| Compound | Space group | System | measured | Theory | Remark | Calculated band gap Eg [eV] |
|---|---|---|---|---|---|---|
| Sr5MgS6 | C2/m | - | - | r2SCAN | - | 3.00 |
| AgAlCl4 (silver tetrachloroaluminate) | #82 | - | - | SG4 | - | 3.81 |
| CsHO | Cmc21 | +3% biaxial strain in the (001) plane | - | evGW0@r2SCAN | - | 6.36 |
| Ti2BP | #194 | - | - | OFR2 | - | 0.00 |
| Ir2VTa | #119 | - | - | PBEsol+SOC | - | 0.00 |
| CdSn2O2Cl2 | #12 | using the Sn2ZnO2Cl2 cell parameters | - | HSE06 | - | 2.88 |
| Sb2S2Se | #166 | (0001)-plane biaxial strain: -1.5% | Sb2S2Se (alloy, Pnma): band gap 1.42 eV (film, optical transmission) | TASK | - | 1.21 |
| Al2AuAgLa8 | #139 | - | - | AM05 | - | 0.00 |
| CoCr2 | #227 | (111)-plane biaxial strain: -0.5% | - | HSE06 | - | 0.00 |
| Cs2AgRhCl6 | P-3m1 | +1% biaxial strain in the (10-10) plane | - | r2SCAN | - | 1.70 |
| MgCaLi2Br5Cl | #1 | - | - | r2SCAN | - | 5.32 |
| TiF (titanium monofluoride) | #166 | at 6 GPa | - | LDA | - | 0.00 |
| BaSn2N2 | R-3m | - | - | r2SCAN+rVV10 | doubtful: the gap is so narrow that the bands may be crossed or inverted | 0.02 |
| PbGa2MgN4 | #121 | using the MgGa2SnN4 cell parameters | - | LDA | - | 0.78 |
| Bi2LuO4Cl | #123 | - | - | HSE06 | - | 2.49 |
| AlS (aluminum monosulfide) | #194 | - | - | LDA | - | 1.40 |